Experimentally, PbZr0.5Ti0.5O3 (alloy) has a bulk modulus of 76 GPa (ceramic, sample possibly porous). At the PBEsol level, Pb2ZrTiO6 [Fm-3m] shows a bulk modulus of 180 GPa. At the MACE-MPA-0 (machine-learned potential) level, Ga4BP4Sb [R3m] shows a bulk modulus of 75 GPa. According to SevenNet-0 (machine-learned potential), VAg3 [Pm-3m] has a bulk modulus of 107 GPa. According to PBEsol, MnSnSb2O8 [Cmmm] (remark: not the ground state) has a bulk modulus of 171 GPa. As measured, LaAlO3 (R-3c) has a bulk modulus of 190 GPa. At the r2SCAN level, rhombohedral LaAlO3 [R-3c] (remark: doubtful: the cell is unstable against strain in DFT) shows a bulk modulus of 202 GPa. According to r2SCAN, MgSbTe2Br [C2/m] (in the MgSbTe2I lattice) has a bulk modulus of 15 GPa. According to MACE-MPA-0 (machine-learned potential), MgGeSbAs [Ama2] (C2 order with 58% unlike pairs) has a bulk modulus of 43 GPa. At the PBEsol level, CoRuAs [F-43m] shows a bulk modulus of 215 GPa. According to MACE-MPA-0 (machine-learned potential), CuInSn2O6 [R3] has a bulk modulus of 113 GPa. At the MACE-MPA-0 (machine-learned potential) level, WNi4 [I4/m] shows a bulk modulus of 228 GPa. At the SevenNet-l3i5 (machine-learned potential) level, Nb5W4Mo [P4/mmm] shows a bulk modulus of 244 GPa. According to MACE-MPA-0 (machine-learned potential), UNi2P2 [P4/nmm] has a bulk modulus of 147 GPa. According to PET-OMAD-S (machine-learned potential), Hf3NiC [Cmcm] has a bulk modulus of 154 GPa. At the MACE-MPA-0 (machine-learned potential) level, Y3Ni2Zn3 [P-62m] shows a bulk modulus of 69 GPa. At the PET-OMat-S (machine-learned potential) level, Ba2ZnSeO6 [Fm-3m] shows a bulk modulus of 119 GPa. According to PET-OMat-S (machine-learned potential), Mn2CSb [P6_3/mmc] has a bulk modulus of 112 GPa.